Computed values

With r2SCAN+D4, we obtain for TaMoTe4 (space group Pmn21) an elastic shear modulus of 22 GPa and an E-modulus of 57 GPa.
Calculations on Sr2IrO4 (space group P-62m) with DFT-r2SCAN yield a mean atomic volume of 14 Å³/atom. In the lab, Sr2IrO4 (I41/acd) shows a volume of 13.89 Å³/atom (diffraction).
Calculations on Zn2Sc3In5Sn2O18 (space group P-1) with G₀W₀@r2SCAN (with r2SCAN's spin-orbit coupling added) yield a calculated min. direct gap (G0W0, incl. SOC) of 3.85 eV and a calculated energy of the minimum direct gap above E_g in G₀W₀ with SO coupling of 0.05 eV.
Calculations on MgScHf2N4 (space group I-4m2) with DFT-r2SCAN yield an E_f of -1.9 eV atom⁻¹.
With DFT-r2SCAN, we obtain for BaSc3InN2 (space group P4/nmm) a mean atomic volume of 20 Å³/atom.
With DFT-r2SCAN, we obtain for the rutile HfO2(1 1 0) surface (space group P42/mnm) a surface energy per unit area of 1.3 J/m².
Calculations on Ca2MgTeSe2 (space group Immm) with DFT-r2SCAN yield a density of 4.13 g/cm3, an energy above the convex hull of competing phases of 69 meV/atom and a cohesive energy of the solid of 4.04 eV atom⁻¹.
Calculations on CaGa2O4 (space group Cmcm) with DFT-r2SCAN yield a calculated E_g (direct) of 3.27 eV.
With DFT-r2SCAN, we obtain for RuIrZn6 (space group P-3m1) a density of 10.53 g/cm3, an energy above the convex hull of competing phases of 40 meV/atom, a cohesive energy of the solid of 2.97 eV atom⁻¹ and a density of states at the Fermi level of 0.39 per eV per atom.
With DFT-r2SCAN, we obtain for TbCoGe2 (space group Cmcm) a density of 8.61 g/cm3, an energy above the convex hull of competing phases of -3 meV/atom and a density of states at the Fermi level of 0.43 per eV per atom.
Calculations on the PbSnP4N8(01-12) surface (space group R3m) with r2SCAN+rVV10 (remark: may be polar) yield a surface energy per unit area of 1.5 J/m².
With DFT-r2SCAN, we obtain for Y2Si2O7 (space group Fd-3m) a calculated E_g (direct) of 5.65 eV.
Calculations on Ta2VO6 (space group I41/amd) with DFT-HSE06 yield an E_f of -2.8 eV atom⁻¹.
With DFT-r2SCAN, we obtain for the Hf3C2S2(0001) surface (space group R-3m) (slab: large) a r²SCAN adsorption energy of H of 0.15 eV.
Calculations on the MgAlVO4(1 1 0) surface (space group Imma) with DFT-r2SCAN yield an adsorption energy of intact CH4 (r²SCAN) of -0.22 eV.
Calculations on Pt3CuSn4 (space group P-3m1) with DFT-r2SCAN yield an elastic shear modulus of 41 GPa and an E-modulus of 111 GPa.